Computed values

In the lab, Ag1 Al1 Ge1 Se4 (phase not stated) shows a band gap of 2.02 eV. an optimally tuned hybrid with spin-orbit coupling predicts that tetragonal Ag1 Al1 Ge1 Se4 (space group I-4, No. 82) has a calculated band gap of 2.96 eV.
DD-RSH-CAM predicts that monoclinic B1 Be1 K1 O3 (space group C2/m, No. 12) has a calculated band gap of 9.05 eV.
In experiments on YPtSb (F-43m), the band gap is 0.16 eV (high-temperature resistivity). r²SCAN gives YPtSb (space group F-43m) a calculated band gap of 0.46 eV.
HSE06 gives cubic As1 Cu1 Mg1 (space group F-43m, No. 216) a calculated band gap of 0.14 eV.
DD-r²SCANH with spin-orbit coupling gives orthorhombic Ga2 Li1 O6 Sb1 (space group Pmn2_1, No. 31) a calculated band gap of 5.71 eV.
r²SCAN+rVV10 gives orthorhombic Ga1 H4 Li1 (space group Cmcm, No. 63) a calculated band gap of 4.70 eV.
HSE06 predicts that orthorhombic B2 O6 Rb1 V1 (space group Pmn2_1, No. 31) has a calculated band gap of 3.92 eV.
HSE06 gives triclinic Na2 O5 Pb1 Sr2 (space group P-1, No. 2) a calculated band gap of 2.76 eV.
r²SCAN predicts that Cr3Al2Si4 (space group C2) has a calculated band gap of 0.00 eV.
GW (G0W0@r²SCAN) predicts that Ba2NbO2F5 (space group Cc) has a calculated band gap of 6.44 eV.
HSE06 gives orthorhombic As3 Ca3 Cu2 Li1 (space group Amm2, No. 38) a calculated band gap of 1.05 eV.
DD-r²SCANH with spin-orbit coupling predicts that layered LiRhO2 has a calculated band gap of 3.49 eV.
HSE06 gives monoclinic Cu1 H2 Rb1 (space group C2/c, No. 15) a calculated band gap of 2.47 eV.
PBE0 gives trigonal B2 Li2 O10 Si3 (space group P3_121, No. 152) a calculated band gap of 8.34 eV.
r²SCAN gives rhombohedral B3 Na1 Si1 (space group R-3m, No. 166) a calculated band gap of 2.84 eV.
HSE06 gives rhombohedral Ba2 F1 N1 (space group R-3m, No. 166) a calculated band gap of 1.86 eV.
r²SCAN predicts that orthorhombic Ba2 In1 La1 N1 (space group Cmcm, No. 63) has a calculated band gap of 0.00 eV.
r²SCAN gives hexagonal ordered Cs0.25Li0.75F (space group P-62c, No. 190) a calculated band gap of 6.77 eV.
GW (G0W0@r²SCAN) gives tetragonal Au1 Cl1 (space group I4_1/amd, No. 141) (start: r²SCAN) a calculated band gap of 2.76 eV.
r²SCAN gives rhombohedral Cd2 O3 Sr1 (space group R3m, No. 160) a calculated band gap of 1.00 eV.
r²SCAN+rVV10 gives triclinic B2 Na1 S6 Tl1 (space group P1, No. 1) a calculated band gap of 2.23 eV.
r²SCAN predicts that tetragonal Be4 Ni2 P1 (space group P4/mmm, No. 123) has a calculated band gap of 0.00 eV.
r²SCAN gives orthorhombic As2 Li2 Ni1 Ru1 (space group Pmc2_1, No. 26) a calculated band gap of 0.00 eV.
evGW0 predicts that FeOCl-type ZrNI has a calculated band gap of 2.97 eV.